{"compound": "ordered Ge₀.₅Sn₀.₅N", "space_group": "R3̄m", "method": "r²SCAN", "volume [Å³ per atom]": 12.9}
{"compound": "ordered GaSe₀.₅S₀.₅", "space_group": "R3m", "method": "PBE+D3(BJ)", "remark": "without LO-TO splitting", "top optical phonon [cm⁻¹]": 340, "expt.": "GaSe0.5S0.5 (alloy, layered hexagonal, P63/mmc): highest zone-centre phonon 340 cm⁻¹ (Raman spectroscopy)"}
{"compound": "Sr₂ZrRuO₆", "space_group": "P4/mmm", "method": "AM05", "remark": "not the ground state", "volume [Å³ per atom]": 13.1}
{"compound": "titanium monosilicide", "space_group": "Cmmm", "system": "+3% (001) biaxial strain", "method": "GGA-PBE", "volume [Å³ per atom]": 15.2}
{"compound": "Ta3W2C5", "space_group": "R-3m", "system": "at 4 GPa", "method": "r²SCAN", "change in volume [%]": -1.099}
{"compound": "Ge2BiSb3Te8", "space_group": "R3m", "system": "+1% biaxial strain in the (0001) plane, other dimensions held", "method": "LDA", "density of states within about 0.4 eV of the Fermi level [states/eV per atom]": 0.401}
{"compound": "Pb2ZrTiO6", "space_group": "I4mm", "method": "GGA-PBEsol", "volume [Å³ per atom]": 13.3}
{"compound": "InTe", "space_group": "P63/mmc", "method": "HSE06@PBE", "calculated band gap [eV]": 0.71, "expt.": "InTe (P63/mmc): band gap 2.1 eV (film, 1 layer, scanning tunnelling spectroscopy)"}